GFN1-xTB (tight binding) predicts that Pd (Fm-3m) (+1% biaxial strain in the (001) plane) has a volume per atom of 15.9 Å3/atom. Experimentally, unstrained Pd (Fm-3m) has a volume of 14.75 Å³/atom (diffraction).
GGA-PBEsol predicts that rhombohedral Li₂BiNbO₆ (No. 146) has a volume per atom of 11.0 Å3/atom.
PET-OMAD-S (machine-learned potential) gives orthorhombic Zn₂SnO₄ (No. 55) a volume per atom of 11.6 Å3/atom.
SevenNet-l3i5 (machine-learned potential) predicts that tetragonal PbCaHf₂O₆ (No. 123) has a volume per atom of 14.1 Å3/atom.
GGA-PBE gives trigonal Pb₂SnSe₃ (No. 164) a volume per atom of 29.3 Å3/atom.
GGA-PBEsol gives monoclinic Sc₅AlN₆ (No. 12) a volume per atom of 10.8 Å3/atom.
LAK predicts that trigonal ScInN₂ (No. 156) has a volume per atom of 15.5 Å3/atom.
GGA-PBE predicts that RhCo3 (Cmmm) has a volume per atom of 11.9 Å3/atom.
DFT-LDA predicts that tetragonal PbZrO₃ (No. 99) has a volume per atom of 14.1 Å3/atom. Measurements on PbZrO3 (Pbam) find a volume of 14.27 Å³/atom (100 K, diffraction).
PET-OMAD-S (machine-learned potential) gives orthorhombic PdNiGeSi (No. 31) (biaxial ε_∥ = +1.5%, (001) plane) a volume per atom of 14.1 Å3/atom.
AM05 gives CsCl-type TiZn a volume per atom of 14.8 Å3/atom.
GGA-PBEsol gives rhombohedral Pb₂SSe (No. 166) a volume per atom of 27.0 Å3/atom.
PET-MAD-S 1.6 (machine-learned potential) gives trigonal In₂GaAl₃N₆ (No. 156) a volume per atom of 12.2 Å3/atom.
PET-OMat-S (machine-learned potential) predicts that orthorhombic Sr₂HfZrO₆ (No. 25) has a volume per atom of 14.4 Å3/atom.
EAM (force field) predicts that trigonal Co₄Cu₃Al₇ (No. 156) (uniaxial [112̄0] strain of -0.8%) (remark: doubtful: it relaxed to a cell whose proportions differ from the given one's by over 8%) has a volume per atom of 13.9 Å3/atom.
PBE+U predicts that rhombohedral Cs₄Ni₃ZnF₁₂ (No. 166) has a volume per atom of 16.5 Å3/atom.